First-principles data

At the LDA level, a freestanding sheet of 2H-SnS2 (4 layers thick) shows an ionization energy of 6.8 eV. In experiments on SnS2 (P-3m1), the ionisation energy is 6.44 eV (single crystal, 300 K, slight surface contamination, possible band bending, XPS).

At the LDA level, the (110) surface plane of orthorhombic tridymite (SiO2) (C2221, No. 20) (slab thickness = 4.4 Å) shows an ionization energy of 8.3 eV. In experiments on SiO2 (amorphous), the ionisation energy is 9.4 eV.

According to PBE+D3(BJ), a sheet of 3R-MoS2 (R3m) (5 layers) (remark: doubtful) has an ionization energy of 5.0 eV. In experiments on MoS2 (2H monolayer, P63/mmc), the ionisation energy is 6.02 eV (monolayer, UPS).

According to HSE06@PBE, a freestanding sheet of HfSSe (P3m1, No. 156) (1 monolayer) has an ionization energy of 6.2 eV.